TaAlRu3 (Cmcm) by HSE06 -> calculated band gap 0.00 eV
tetragonal titanium zirconium silicide (TiZr2Si2) (P4/mbm, No. 127), lattice parameters set to TiTa2Si2 values by r²SCAN -> resistivity from phonons at 300 K (in the basal plane) 35.73 μΩ cm, resistivity from phonons at 300 K (along c) 29.13 μΩ cm, electron-phonon coupling constant λ 0.419, electrons' mean free path at 300 K 3.864 nm
BaCaTe2 (P63/mmc) by HSE06 -> calculated smallest direct gap 2.887 eV
tetragonal calcium cadmium germanide (CaCdGe) (P4/nmm, No. 129), lattice parameters set to CaMgGe values by PET-OMat-S (machine-learned potential) (remark: without LO-TO splitting) -> highest zone-center phonon frequency 181 cm⁻¹
FePtNi (I4mm) by MS1 -> volume 12.5 Å³ per atom
rhombohedral CdCN2 (cadmium carbodiimide) (R-3m, No. 166) by r²SCAN -> lattice constant a 3.547 Å, lattice constant c 14.55 Å, density 4.790 g/cm³, mean distance to the nearest neighbour 1.514 Å, shortest distance from N to its first shell of neighbours 1.228 Å, longest distance from N to its first shell of neighbours 1.228 Å [expt.: a = 3.532, c = 14.555 Å (diffraction)]
monoclinic BiSAt (P21/m, No. 11), +1.5% axial strain in the [100] direction by LDA (remark: without LO-TO splitting) -> highest zone-center phonon frequency 247 cm⁻¹
rhombohedral Si3H12GaN (R3m, No. 160) by vdW-DF2 -> elastic constant C33 17.30 GPa, elastic constant C44 4.10 GPa, Poisson's ratio (Hill average) 0.351
cubic Ti-W-Ni compound Ti2WNi (Fm-3m, No. 225), [001] axis strained by +1.5%, remaining dimensions unchanged by PBEsol -> density of states within about 0.2 eV of the Fermi level 0.504 states/eV per atom, mean Fermi velocity 3.050 10⁵ m/s, energy relative to the unstrained cell 2.971 meV/atom, uniaxial stress, positive in tension 4.322 GPa
tetragonal CsRbGeBr4 (I4mm, No. 107), under biaxial strain of +1% in the (110) plane by PBEsol -> lowest optical phonon at the zone centre (negative if imaginary) 25.23 cm⁻¹
monoclinic Li2SnGeSe3S (Cm, No. 8), (100) in-plane biaxial strain of +1.6%, no out-of-plane cell relaxation by r²SCAN -> mean distance to the nearest neighbour 2.418 Å, shortest distance from Ge to its first shell of neighbours 2.260 Å, longest distance from Ge to its first shell of neighbours 2.383 Å
NiCu2In4 (R-3m), +3% biaxial strain in the (0001) plane by HSE06 -> volume 20.1 Å³ per atom
trigonal Pb3Ge2Sn (P3m1, No. 156) by LDA (remark: doubtful: it relaxed to a cell whose proportions differ from the given one's by over 8%) -> density of states within about 0.4 eV of the Fermi level 0.263 states/eV per atom
3R-MoSe2 (R3m), +0.75% uniaxial strain along [11-20] by PBEsol+DMFT -> largest lasting moment of a d shell in the paramagnet 0.036 μB, largest instantaneous moment of a d shell 1.758 μB
Cs2KRbAu2P2 (Pm) by r²SCAN (remark: doubtful) -> mean electronic relative permittivity 6.111, long-wavelength refractive index (mean over directions) 2.472
monoclinic BaCO3 (P21/m), at 12 GPa by vdW-DF-cx -> calculated band gap 4.55 eV
orthorhombic vanadium molybdenum silicide (V2MoSi) (Ama2, No. 40) by HSE06 -> volume 13.2 Å³ per atom
trigonal Cs2ZrCl6 (cesium hexachlorozirconate) (P-3m1, No. 164) by r²SCAN (remark: without LO-TO splitting) -> highest zone-center phonon frequency 320 cm⁻¹
monoclinic Ge2MnTe4 (C2/m, No. 12) by r²SCAN -> density 6.031 g/cm³, mean distance to the nearest neighbour 2.749 Å, lattice constant a 14.97 Å, lattice constant b 3.987 Å, lattice constant c 7.195 Å, β of the conventional cell 114.3 °
MgZn3Te4 (P-43m), -3% biaxial strain in the (110) plane by PBEsol -> energy relative to the unstrained cell 13.36 meV/atom, mean in-plane stress, positive in tension -2.428 GPa
trigonal cesium lanthanum molybdenum oxide (CsLaMo2O8) (P-3m1, No. 164) by PBE0 -> calculated smallest direct gap 6.453 eV
tetragonal titanium copper germanide (Ti2CuGe) (P4/mmm, No. 123), (001) in-plane biaxial strain of +1%, no out-of-plane cell relaxation by r²SCAN (remark: doubtful: differences from other cells or methods may come from unequal k-meshes, smearings or other settings; without LO-TO splitting) -> highest zone-center phonon frequency 319 cm⁻¹
orthorhombic Y-Ir-Zn compound Y2Ir2Zn (Immm, No. 71) by r²SCAN -> density of states within about 0.2 eV of the Fermi level 0.468 states/eV per atom, Drude plasma energy (mean over directions) 3.979 eV, resistivity times mean free path, ρλ (mean over directions) 16.48 10⁻¹⁶ Ω m²
tetragonal iron hafnium silicide (Fe4HfSi3) (P4/mmm, No. 123) by HISS (remark: doubtful) -> calculated smallest direct gap 1.226 eV
monoclinic Rb2ZrClI3Br2 (Cm, No. 8), [001] axis strained by +3%, remaining dimensions unchanged by PBEsol -> lowest optical phonon at the zone centre (negative if imaginary) 15.98 cm⁻¹, mean electronic relative permittivity 3.828, long-wavelength refractive index (mean over directions) 1.957
FeB-type hafnium monosilicide (Pnma, No. 62) by PET-OMAD-S (machine-learned potential) -> volume 16.7 Å³ per atom [expt.: volume 16.97 Å³/atom (diffraction)]
Ra4Sr2Se5S (C2/m) by PET-MAD-S 1.6+D3(BJ) (machine-learned potential) -> bulk modulus 39 GPa
Heusler MnPd2In, external pressure of 2.5 GPa by rMS-RPBEl -> net magnetic moment 1.10 μB per atom
cubic sodium calcium iridium hydride (NaCaIrH6) (F-43m, No. 216) by r²SCAN -> static dielectric constant 8.2
rhombohedral V-Nb compound VNb4 (R-3m, No. 166), lattice parameters set to VMo4 values by HSE06 -> density of states within about 0.2 eV of the Fermi level 1.177 states/eV per atom
Sr2SnAgN (P4/mmm) by r²SCAN+SOC -> density of states within about 0.2 eV of the Fermi level 0.522 states/eV per atom
monoclinic rhodium copper telluride (RhCuTe4) (P2/m, No. 10) by HSE06 -> bulk modulus 37 GPa